First-principles data

Task: estimate the HSE06 result for monoclinic PbSr<sub>2</sub>O<sub>2</sub>S<sub>2</sub> in C2/m.
Answer: calculated direct band gap 2.381 eV

Q: What does PBE0 give for triclinic Sb<sub>2</sub>S<sub>7</sub> in P-1 (-1% (001) biaxial strain)?
A: The calculated direct band gap is 2.701 eV.

Q: What does r²SCAN give for Ag2I4BrCl in Pm?
A: The ΔE<sub>f</sub> is -0.40 eV per atom.

Task: estimate the r²SCAN result for tetragonal MoTa<sub>6</sub> in I4/mmm.
Answer: unit-cell parameter a 3.267 Å, c lattice constant 23.23 Å, ρ<sub>calc</sub> 15.83 g cm⁻³, mean nearest-neighbour (NN) spacing 2.827 Å, shortest Ta nearest-neighbour distance 2.791 Å and distance from Ta to its farthest first-shell neighbor 3.403 Å

Task: estimate the PET-OMat-S (machine-learned potential) result for hexagonal WCrB<sub>4</sub> in P6/mmm.
Answer: ΔE<sub>f</sub> -0.21 eV per atom

Q: What does SCAN give for monoclinic IrSbSe in P2<sub>1</sub>/c?
A: The calculated direct band gap is 0.882 eV.

Q: What does LDA give for rhombohedral ordered Ge<sub>0.125</sub>Si<sub>0.875</sub> in R-3m (+0.8% (0001) biaxial strain)?
A: The cell volume per atom is 21.8 Å^3/atom.

Q: What does PET-MAD-S 1.6 (machine-learned potential) give for hexagonal AuAgRhY<sub>3</sub>Mg<sub>3</sub> in P-6?
A: The Voigt–Reuss–Hill shear modulus is 22.09 GPa, the E<sub>VRH</sub> is 59.54 GPa, the C11 is 87.17 GPa, the C12 is 43.57 GPa, the C13 is 61.66 GPa and the C33 is 81.72 GPa.

Q: What does r²SCAN give for trigonal Hf<sub>6</sub>C<sub>2</sub>B in P-31c?
A: The cell volume per atom is 16.8 Å^3/atom.

Q: What does HSE06 give for BaAu2P4 in Fddd (at 6 GPa)?
A: The calculated direct band gap is 1.188 eV.

Task: estimate the PET-OMat-S+D3(BJ) (machine-learned potential) result for monoclinic benzene (C<sub>6</sub>H<sub>6</sub>).
Answer: cell volume per atom 9.3 Å^3/atom
In the lab, it shows a volume of 9.30 Å³/atom (298 K, diffraction).

Task: estimate the r2SCAN+SOC result for Ti2Co3NiSiGe3 in P1 (-2% uniaxial strain along [100]).
Answer: average DOS within approximately ±0.2 eV of the Fermi level 0.671 states/eV per atom

Task: estimate the MEAM (force field) result for orthorhombic NiMn<sub>7</sub> in Pmmm (+1.5% (001) biaxial strain).
Answer: cell volume per atom 12.4 Å^3/atom

Q: What does HSE06 give for tetragonal Zn<sub>5</sub>Hg<sub>2</sub>S<sub>7</sub> in I-4m2 (-2% (001) biaxial strain)?
A: The electron effective mass is 0.21 m₀.

Task: estimate the r2SCAN-L result for tetragonal Ag<sub>3</sub>Ba<sub>2</sub>YO<sub>6</sub> in P4/mmm (under 4 GPa pressure).
Answer: cell volume per atom 16.5 Å^3/atom

Task: estimate the MACE-MPA-0 (machine-learned potential) result for In2GaSbAs4 in I-42m.
Answer: Voigt–Reuss–Hill shear modulus 7.57 GPa, E<sub>VRH</sub> 21.54 GPa, C11 57.50 GPa, C12 43.09 GPa, C13 41.82 GPa and C33 49.69 GPa

Q: What does LDA give for trigonal Ir<sub>2</sub>PdSi<sub>2</sub> in P-3m1?
A: The calculated band-gap energy is 0.00 eV.

Q: What does SCAN give for AlB2-type TaB<sub>2</sub>?
A: The ΔE<sub>f</sub> is -0.60 eV per atom.
Measurements on it find a formation enthalpy of -52 kcal/mol (hexagonal).

Q: What does PET-OMat-S (machine-learned potential) give for rhombohedral Al<sub>4</sub>N<sub>3</sub>P in R3m?
A: The bulk modulus B<sub>0</sub> is 140 GPa.

Task: estimate the r²SCAN result for tetragonal InAg<sub>6</sub>Sb in I4/mmm.
Answer: ΔE<sub>f</sub> 0.04 eV per atom

Q: What does PET-OMAD-S (machine-learned potential) give for ZnS in P63mc (-1.2% uniaxial strain along [11-20])?
A: The cell volume per atom is 19.1 Å^3/atom.
Measurements on unstrained ZnS (16-layer polytype, P63mc) find a volume of 19.78 Å³/atom (diffraction).

Q: What does optPBE-vdW give for tetragonal BiGaIn<sub>6</sub> in P4/mmm (+3% (100) biaxial strain)?
A: The calculated band-gap energy is 0.00 eV.

Task: estimate the r2SCAN+rVV10 result for rhombohedral Ni<sub>2</sub>Se<sub>3</sub> in R-3m.
Answer: average DOS within approximately ±0.2 eV of the Fermi level 0.419 states/eV per atom

Task: estimate the GGA-PBEsol result for VFe in Imma.
Answer: ρ<sub>calc</sub> 7.741 g cm⁻³, mean nearest-neighbour (NN) spacing 2.440 Å, unit-cell parameter a 2.877 Å, lattice constant b 3.952 Å, c lattice constant 8.058 Å and mean distance d<sub>avg</sub> of the 12 nearest atoms from the V site 2.580 Å

Q: What does HSE06+D3 give for orthorhombic CH<sub>4</sub>N<sub>2</sub>Se in Pmc2<sub>1</sub> (same cell size and shape as CH<sub>4</sub>N<sub>2</sub>S) (remark: doubtful: a control may not isolate what it is meant to, or may not be quite as described)?
A: The calculated band-gap energy is 4.03 eV.

Q: What does RPA@r2SCAN give for trigonal NbZrHfN<sub>3</sub> in P3m1?
A: The ΔE<sub>f</sub> is -1.57 eV per atom.

Q: What does rVV10 give for NpRu2 in Fd-3m (remark: doubtful)?
A: The calculated band-gap energy is 0.00 eV.

Q: What does r2SCAN0 give for Mg6SnO8 in Fm-3m (+0.75% biaxial strain in the (001) plane)?
A: The calculated band-gap energy is 6.72 eV.

Task: estimate the GGA-PBEsol result for MnIrCoAl in P4/nmm (+2.4% uniaxial strain along [001]).
Answer: average Poisson strain -0.874 %

Task: estimate the r²SCAN result for trigonal GeSi<sub>2</sub> in P-3m1 (+2.4% (0001) biaxial strain).
Answer: cell volume per atom 21.8 Å^3/atom

Task: estimate the GGA-PBEsol result for trigonal ordered Cd<sub>0.125</sub>Mg<sub>0.875</sub>S<sub>0.75</sub>Se<sub>0.25</sub> in P3m1.
Answer: bulk modulus B<sub>0</sub> 56 GPa

Task: estimate the MS1 result for trigonal MnScCsCl<sub>6</sub> in P312.
Answer: net magnetic moment μ 0.56 Bohr magnetons per atom